DFT results

formula  symmetry  case  method  remark  highest optical phonon frequency at Γ [cm⁻¹]  experiment
wurtzite gallium phosphide  P63mc, hexagonal  -2% isotropic strain within the (10-10) plane  PBEsol  without LO-TO splitting  385  unstrained GaP (zinc blende, F-43m): highest zone-centre phonon = 367 cm⁻¹ (Raman spectroscopy)
CdAuAlO4  R3m, rhombohedral  -  SevenNet-l3i5 (machine-learned potential)  without LO-TO splitting  635  -
PtSe2 (platinum diselenide)  -  sheet, +1% in-plane uniaxial strain perpendicular to the shortest lattice vector  r²SCAN  without LO-TO splitting  232  -
high tridymite (silica)  -  uniaxial strain ε = +1.6% along [0001]  RPBE  without LO-TO splitting  1190  unstrained SiO2 (P42/mnm): highest zone-centre phonon = 966.2 cm⁻¹ (Raman)
ZnSiO3 (zinc metasilicate)  C2/m, monoclinic  uniaxial strain ε = +2% along [010]  r²SCAN  without LO-TO splitting  927  -
ordered GaP0.5As0.25Sb0.25  P-42m, tetragonal  -  GFN1-xTB (tight binding)  without LO-TO splitting  287  -
TiO2 (titanium dioxide)  I41/amd, tetragonal  in the HfO2 lattice  PBEsol  without LO-TO splitting  474  unstrained TiO2 (rutile, P42/mnm): highest zone-centre phonon = 826 cm⁻¹ (B2g, highest Raman-active mode)
LaAlPAs  P3m1, trigonal  -  MACE-MPA-0 (machine-learned potential)  without LO-TO splitting  337  -
Hg2ZnTe3  C2, monoclinic  -  PBEsol  without LO-TO splitting  197  -
ordered In0.5Ga0.5N  P-4m2, tetragonal  -  PBE  without LO-TO splitting  589  -
β-silicon nitride  -  uniaxial strain ε = -3% along [1-100]  r²SCAN  without LO-TO splitting  1084  unstrained Si3N4 (beta, P63/m): highest zone-centre phonon = 1045 cm⁻¹ (ceramic, 300 K, micro-Raman)
Rh2Co3Cu3Al8  Pmm2, orthorhombic  -  PET-OMat-S (machine-learned potential)  without LO-TO splitting  384  -
Bi2AlFeO6  Amm2  -  MACE-MPA-0 (machine-learned potential)  without LO-TO splitting  643  -
ScAl3C3  P63/mmc, hexagonal  +1.5% isotropic strain within the (0001) plane  PET-OMAD-S (machine-learned potential)  without LO-TO splitting  786  -
Pb2TiSnO6  Pmm2, orthorhombic  -  SevenNet-l3i5 (machine-learned potential)  without LO-TO splitting  669  -
Pd7Al2Ga2  P-6m2, hexagonal  -  MACE-MPA-0 (machine-learned potential)  without LO-TO splitting  303  -